Simulation summary

Hf2SiS6 (space group P-31m, #162) by rev-vdW-DF2 → bulk modulus 38 GPa
Au2MgSiO4 (space group C2/m, #12) by MACE-MPA-0+D3(BJ) (machine-learned potential) → bulk modulus 160 GPa
LiYTe2 (space group R-3m) by PET-MAD-S 1.6 (machine-learned potential) → bulk modulus 33 GPa
Co2SiGe3 (space group Pn-3m) by r²SCAN → bulk modulus 142 GPa
Li3PS3 (space group R3m, #160) by PBEsol → bulk modulus 32 GPa
Pd3PtAs8 (space group R-3, #148) by PBEsol → bulk modulus 135 GPa
WMoPt2Al4 (space group Pmmm, #47) by PET-OMAD-S (machine-learned potential) → bulk modulus 191 GPa
Sc2CrMn2Fe (space group C2/m) by MACE-MPA-0 (machine-learned potential) → bulk modulus 118 GPa
Ca4TeSI2 (space group P2/m, #10) by PET-OMat-S (machine-learned potential) → bulk modulus 28 GPa
Hf3Si3N8 (space group R-3m, #166) by MACE-MPA-0 (machine-learned potential) → bulk modulus 207 GPa
SrMgAg2Zn2 (space group P-3m1, #164) by PET-OMat-S (machine-learned potential) → bulk modulus 45 GPa
TiAuNiAl (space group F-43m, #216) by BEEF-vdW → bulk modulus 144 GPa
LiZrPdIn (space group F-43m) by SevenNet-l3i5 (machine-learned potential) → bulk modulus 107 GPa
CaIn2Se4 (space group Fd-3m, #227) by PET-OMat-S (machine-learned potential) → bulk modulus 46 GPa
Ta8MnMo (space group P-1, #2) by PET-OMat-S (machine-learned potential) → bulk modulus 195 GPa
B2Al2NAs3 (space group C2, #5) by PET-OMat-S (machine-learned potential) → bulk modulus 114 GPa
Al4PAs3 (space group P-4m2, #115) by GFN1-xTB (tight binding) → bulk modulus 69 GPa
alpha-AlF3 by PET-OMAD-S (machine-learned potential) → bulk modulus 36 GPa; vs lab value: bulk modulus 53.06 GPa (powder, 295 K, diamond-anvil X-ray diffraction)
BaSeO3 (space group P21/m, #11) by PBEsol → bulk modulus 50 GPa
W3Mo5 (space group P-4m2, #115) by PBEsol → bulk modulus 298 GPa
Sc6In3P2N (space group C2/m) by PET-OMat-S (machine-learned potential) → bulk modulus 71 GPa
RhNiAl2 (space group Cmmm) by PBEsol → bulk modulus 190 GPa
Cs2MgSiS4 (space group I-42m) by PBEsol → bulk modulus 26 GPa
BaSrW2O8 (space group I-4) by LDA → bulk modulus 78 GPa
Nb2S5 (space group C2/m, #12) by PBEsol → bulk modulus 31 GPa
CdHg2ZnSTe3 (space group Amm2, #38) by Stillinger-Weber (force field) → bulk modulus 49 GPa
VWMoSi6 (space group Fmm2, #42) by PBEsol → bulk modulus 212 GPa
Cu2B2STeSe2 (space group C2, #5) by optPBE-vdW → bulk modulus 83 GPa
Ru2PtNi (space group Pmm2, #25) by MACE-MPA-0 (machine-learned potential) → bulk modulus 257 GPa
I2BrF (space group C2/m, #12) by PET-MAD-S 1.6+D3(BJ) (machine-learned potential) → bulk modulus 8 GPa
LiCdInSe3 (space group Cm) by PBEsol → bulk modulus 37 GPa
ScGa5N6 (space group P3m1) by PET-MAD-S 1.6 (machine-learned potential) → bulk modulus 177 GPa